Computed values

HISS gives the (110) surface plane of PbO2 (space group C2/m) (8.8 Å thick film) a theoretical smallest direct gap of 2.036 eV.

HISS gives the (11-20) surface plane of InAl3BAs5 (space group R3m) (7.9 Å thick film) a theoretical smallest direct gap of 2.016 eV.

r2SCAN meta-GGA predicts that the (100) surface plane of BaCa3Pd (space group I4mm) (5.7 Å thick film) (remark: doubtful: the gap is so narrow that the bands may be crossed or inverted) has a theoretical smallest direct gap of 0.053 eV.

HSE06@PBE gives a sheet of gamma-InSe (2 layers thick) a theoretical smallest direct gap of 1.738 eV. In the lab, bulk InSe (rhombohedral, R3m) shows a smallest direct gap of 1.35 eV.

HSEsol predicts that a sheet of InGaSe3 (space group Cmc21) (2 layers) has a theoretical smallest direct gap of 1.968 eV and a hole mass (harmonic mean over directions) of 0.564 m_e.

HSE12s gives the (010) surface plane of Ba2SiO4 (space group P2_1/m) (5.7 Å thick film) a theoretical smallest direct gap of 4.597 eV.

DFT-LDA predicts that the (010) surface of Sb2Se3 (space group P21/m) (8.0 Å film) has a theoretical smallest direct gap of 1.240 eV. Experiment gives bulk Sb2Se3 (orthorhombic, Pnma) a smallest direct gap of 1.17 eV (298 K).

HSE06+D3 gives a sheet of YFBr2 (space group P63/mmc) (3 layers) a theoretical smallest direct gap of 5.191 eV.

DFT-LDA predicts that the (11-20) surface plane of CsBiSTe (space group R3m) (13.0 Å thick film) has a theoretical smallest direct gap of 1.617 eV.

HSE06 hybrid DFT predicts that the (10-10) surface plane of CaAuSb (space group P6_3mc) (16.1 Å thick film) has a theoretical smallest direct gap of 0.450 eV.

HISS predicts that the (001) surface of NiSeS (space group P213) (5.7 Å film) (remark: doubtful) has a theoretical smallest direct gap of 1.964 eV.

DFT (PBEsol) gives the (100) surface plane of MgSeO4 (space group I-4) (5.4 Å thick film) a theoretical smallest direct gap of 3.856 eV.

N12-SX predicts that the (100) surface of SrCuSeF (space group P4/nmm) (8.0 Å film) has a theoretical smallest direct gap of 2.203 eV. Experiment gives SrCuSeF (P4/nmm) a band gap of 2.8 eV (film, UV-vis-NIR optical transmission).

HSE06 hybrid DFT predicts that the (010) surface plane of NaHgSe (space group C2/m) (13.4 Å thick film) has a theoretical smallest direct gap of 2.491 eV.

HSE06 hybrid DFT gives the (001) surface plane of Bi3GaO6 (space group P2_1/c) (4.1 Å thick film) (remark: doubtful: the cell's symmetry or starting geometry may have kept it from a lower structure) a theoretical smallest direct gap of 2.772 eV.

HSE06 hybrid DFT gives the (11-20) surface plane of Y2LuScO6 (space group P-6m2) (7.2 Å thick film) a theoretical smallest direct gap of 4.121 eV.

BEEF-vdW predicts that the (100) surface plane of InGa3Al2P6 (space group C2) (5.9 Å thick film) has a theoretical smallest direct gap of 0.744 eV.

N12-SX gives Mg2Nb2O7 (space group C2/m) a theoretical smallest direct gap of 5.426 eV.

DFT (PBEsol) gives the (010) surface plane of AgCdInS3 (space group Cm) (8.1 Å thick film) a theoretical smallest direct gap of 1.286 eV.

HSE12s predicts that a sheet of GeI2 (space group P-3m1) (2 layers thick) has a theoretical smallest direct gap of 2.885 eV.

r2SCAN meta-GGA predicts that the (001) surface plane of Ga2Al5N7 (space group C2/m) (12.8 Å thick film) has a theoretical smallest direct gap of 2.179 eV.

HSE06 hybrid DFT gives the (100) surface plane of Mg2Zn3S4Se (space group I-4m2) (5.8 Å thick film) a theoretical smallest direct gap of 3.244 eV.

rev-vdW-DF2 gives a sheet of TeSe2 (space group R-3m) (3 layers thick) a theoretical smallest direct gap of 0.587 eV.

SCAN+rVV10 gives Pb2HgS3 (space group C2/m) a theoretical smallest direct gap of 1.130 eV.

DFT (PBEsol) predicts that the (010) surface of KTaO3 (space group C2/c) (10.6 Å film) has a theoretical smallest direct gap of 3.282 eV. In experiments on bulk KTaO3 (Pm-3m), the smallest direct gap is 4.35 eV (single crystal, spectroscopic ellipsometry).

HSE12 predicts that the (010) surface plane of CaPb2Te3 (space group Immm) (9.6 Å thick film) has a theoretical smallest direct gap of 2.064 eV.

TPSS gives the (11-20) surface plane of Al2BP2As (space group P3m1) (7.4 Å thick film) a theoretical smallest direct gap of 1.094 eV.

HISS+SOC predicts that the (11-20) surface of RbLiGeF6 (space group P312) (5.2 Å film) has a theoretical smallest direct gap of 9.643 eV.

HSE06 hybrid DFT gives a (001) film of GeO2 (with a thickness of about 10 Å) a theoretical smallest direct gap of 3.800 eV.

rMGGAC gives GaAl2Sb3 (space group Cc) a theoretical smallest direct gap of 1.853 eV.

HSE12 gives a sheet of PtSSe (space group C2/m) (2 layers thick) a theoretical smallest direct gap of 2.088 eV.

HSEsol gives the (110) surface plane of ScSeS (space group C2/m) (14.5 Å thick film) a theoretical smallest direct gap of 1.422 eV.